DFT results

CaAg6Ge2 (P4/mmm) was studied in r²SCAN, where its volume equals 19.1 Å³ per atom.

Within PET-MAD-S 1.6 (machine-learned potential), SrCu2GeSb2 (P-3m1) (ε_biax = +1% in the (0001) plane) is found to have a volume of 22.6 Å³ per atom.

Zr4Mn2Ir4NiPtAl4 (I-42m) was studied in MACE-MPA-0 (machine-learned potential), where its volume equals 15.8 Å³ per atom.

Within r2SCAN+D3(BJ), BeSe (P-3m1) is found to have a volume of 18.3 Å³ per atom.

Cu2GeSe3 (Cmc21) (-0.5% biaxial strain in the (010) plane) was studied in r²SCAN, where its volume equals 21.4 Å³ per atom. When unstrained Cu2GeSe3 (Cc) is measured, the volume is 21.48 Å³/atom (293 K, diffraction).

zircon-type ScPO4 ([100] axis strained uniaxially by +1.6%) was studied in GGA-PBEsol, where its volume equals 10.6 Å³ per atom. As measured, unstrained ScPO4 (I41/amd) has a volume of 10.50 Å³/atom (diffraction).

Au4Ag2Sn3 (C2/m) was studied in HSEsol+SOC, where its volume equals 19.4 Å³ per atom.

FePd2PtNi4 (P2/m) was studied in EAM (force field), where its volume equals 12.4 Å³ per atom.

Within rVV10, Pt4SeS5Te2 (P1) is found to have a volume of 21.1 Å³ per atom.

C2H8N2 (P2_1/c) (under an applied pressure of 2 GPa) was studied in HSE06+D3, where its volume equals 6.3 Å³ per atom. As measured, C2H8N2 (P21/c) at ambient pressure has a volume of 7.48 Å³/atom (296 K, diffraction).

WTiTe4 (Cm) was studied in rVV10, where its volume equals 26.8 Å³ per atom.

Within PET-OMat-S (machine-learned potential), NbIr4Al (F-43m) is found to have a volume of 16.2 Å³ per atom.

Al2BAs3 (Imm2) was studied in LDA, where its volume equals 19.1 Å³ per atom.

TaWCo6 (Pmm2) (ε_biax = +2% in the (001) plane) was studied in PET-OMat-S (machine-learned potential), where its volume equals 12.2 Å³ per atom.

Within SG4, Hf4AlC2Se (P-6m2) (ε_biax = -0.75% in the (0001) plane) is found to have a volume of 15.7 Å³ per atom.

hexagonal HgO (ε_biax = -0.75% in the (10-10) plane) was studied in rev-vdW-DF2, where its volume equals 16.5 Å³ per atom. Measurements on unstrained HgO (Imm2) find a volume of 16.13 Å³/atom (diffraction).

Within GGA-PBEsol, CaWS4 (I4_1/a) is found to have a volume of 23.4 Å³ per atom.

cubic CaSiO3 perovskite (Pm-3m) (at 9 GPa) was studied in CHGNet 0.3.0+D3(BJ) (machine-learned potential), where its volume equals 8.7 Å³ per atom. Measurements on CaSiO3 (P-1) at ambient pressure find a volume of 12.56 Å³/atom (diffraction).

Within GGA-PBEsol, CaPdO3 (P6_3/mmc) (under an applied pressure of 8 GPa) is found to have a volume of 11.7 Å³ per atom.

Within SCAN, Cr3Os (Pm-3n) is found to have a volume of 12.0 Å³ per atom. When it is measured, the volume is 12.85 Å³/atom (diffraction).

TaW6 (C2/m) was studied in MACE-MPA-0 (machine-learned potential), where its volume equals 16.3 Å³ per atom.

Hf2Sn3S4Se6 (P3m1) was studied in rev-vdW-DF2, where its volume equals 24.5 Å³ per atom.

La2AgAuO4 (P-1) ([010] axis strained uniaxially by -1%) was studied in PET-MAD-S 1.6 (machine-learned potential), where its volume equals 18.2 Å³ per atom.

AlAsSSe3 (P1) (+0.8% uniaxial strain along [010]) was studied in HISS, where its volume equals 27.1 Å³ per atom.

Within GGA-PBEsol, MgCu2ZnO4 (Pmm2) (Pmm2 order with 100% unlike pairs) is found to have a volume of 10.8 Å³ per atom.

La2MnO4 (I4/mmm) was studied in PET-OMat-S (machine-learned potential), where its volume equals 14.7 Å³ per atom.

Ba3CaGe2O8 (P-3m1) was studied in HSE, where its volume equals 16.2 Å³ per atom.

C20H10N4O2 (P-1) was studied in r2SCAN+rVV10, where its volume equals 9.7 Å³ per atom. In experiments on C20H10N4O2 (P-1), the volume is 10.30 Å³/atom (296 K, diffraction).

In2Al4As5Bi (P3m1) was studied in GGA-PBEsol, where its volume equals 26.0 Å³ per atom.

Within GGA-PBEsol, P2O5 (C2/c) is found to have a volume of 10.5 Å³ per atom. Measurements on P2O5 (Pnma) find a volume of 11.69 Å³/atom (diffraction).

Cu2CdSnSe4 (Fmm2) was studied in PET-OMat-S (machine-learned potential), where its volume equals 25.3 Å³ per atom. Experimentally, Cu2CdSnSe4 (I-42m) has a volume of 24.26 Å³/atom (diffraction).

NbCu2 (P6/mmm) was studied in r²SCAN, where its volume equals 13.5 Å³ per atom.